r2SCAN meta-GGA gives cubanite (CuFe2S3) an average volume per atom of 18.4 A^3/atom. In experiments on it, the volume is 18.59 Å³/atom (diffraction). r2SCAN+rVV10 gives tetradymite-type Bi2Te2Se (R-3m, No. 166) a per-axis rms displacement of Bi atoms from equilibrium at 298 K of 0.117 Å, a per-axis rms displacement of Te atoms from equilibrium at 298 K of 0.110 Å and a per-axis rms displacement of Se atoms from equilibrium at 298 K of 0.104 Å. r2SCAN meta-GGA gives monoclinic BaVO2(AsO4) (P21/c, No. 14) a Fröhlich coupling constant α for electrons of 13.9 and an averaged LO-phonon energy ELO of 48 meV. r2SCAN + spin-orbit coupling predicts that electrons in Ba5Sb2O2 (P4/mmm) (remark: The undoped crystal's own electrons and holes change the coefficient by 10 μV/K or more up to 10¹⁸ per cm³ at 600 K and up to 10¹⁹ at 900 K, and the second set's often at heavier doping and lower temperature too. Those values hang on the gap, and on giving electrons and holes the same relaxation time. r2SCAN usually makes a gap too narrow. HSE06 gives these bands a gap of 0.68 eV) has a Seebeck coefficient S at T = 900 K and doping concentration 1e+18 cm⁻³ of -129 uV/K, a Seebeck coefficient S at T = 900 K and doping concentration 1e+19 cm⁻³ of -288 uV/K and a Seebeck coefficient S at T = 900 K and doping concentration 1e+20 cm⁻³ of -142 uV/K.